Simulation summary

formula	symmetry	system	method	remark	result	measured
Cd3Zn3SSe5	P3m1	V_Cd× defect (site 3 of 3), 36-atom host supercell	DD-RSH-CAM	doubtful: the moment doesn't fit the electron count, so bands are partly filled on this k-mesh	computed widest gap near the Fermi level 1.049 eV; computed gap between filled and empty levels 0.000 eV; net spin moment of the cell 0.500 μB; largest spin moment on one atom 0.070 μB	-
alpha-PbO2-type stannic oxide	-	Cd_Sn defect, 1-in-8 replacement	GW (G0W0 from r2SCAN)	-	computed widest gap near the Fermi level 1.335 eV; computed gap between filled and empty levels 0.817 eV	SnO2 (Pbcn): band gap = 3.74 eV (film, optical transmission)
Ag8Al	I4/mmm	(100) surface, 17.1 Å film	r²SCAN	-	work function 4.11 eV	-
Hf2Zn2Ga	Cmmm	(110) surface, 8.0 Å film	PBEsol	-	surface energy 2.19 J/m²	-
c-zirconium(IV) nitride	-	Co_Zr defect, 1-in-12 replacement	PBEsol+SOC	doubtful: the moment doesn't fit the electron count, so bands are partly filled on this k-mesh	net spin moment of the cell 0.620 μB; largest spin moment on one atom 0.422 μB; largest orbital moment on one atom, in size 0.020 μB	-
Pt3B2	R-3c	-	r2SCAN+rVV10+SOC	-	density of states within about 0.4 eV of the Fermi level 0.148 states/eV per atom	-
Ba2PdCuAl6	R-3m	V_Al× defect, pure-element reservoirs, 40-atom supercell	HSE06	doubtful: it includes the strain energy of another functional's geometry	formation energy 1.12 eV	-
GaAl3P2Sb2(010)	Cm	4.1 Å thick	HISS	-	electron affinity 3.54 eV	-
YAgSSe	P21	-	LDA	-	volume 21.6 Å³ per atom	-
GdRuSi	P4/nmm	-	PBEsol	-	net magnetic moment 2.46 μB per atom	saturation moment per atom = 2.133 μB (magnetization)
CuAuSn8	C222	-	BEEF-vdW	-	density of states within about 0.4 eV of the Fermi level 0.449 states/eV per atom	-
Zr5S8	R-3m	-	BEEF-vdW	doubtful	density of states within about 0.4 eV of the Fermi level 0.436 states/eV per atom	-
AuAg4In(100)	Cmmm	8.2 Å thick	HSE06	-	computed band gap 0.00 eV	-
Na6MgSn2	C2/m	(010) surface, 10.9 Å film	SOGGA	-	work function 3.23 eV	-
FeCo4Ni4(001)	I4/mmm	5.2 Å thick	HISS	-	computed band gap 0.00 eV	-
Sc5RuPd4(110)	P4/mmm	4.6 Å thick	HSE06	-	work function 3.52 eV	-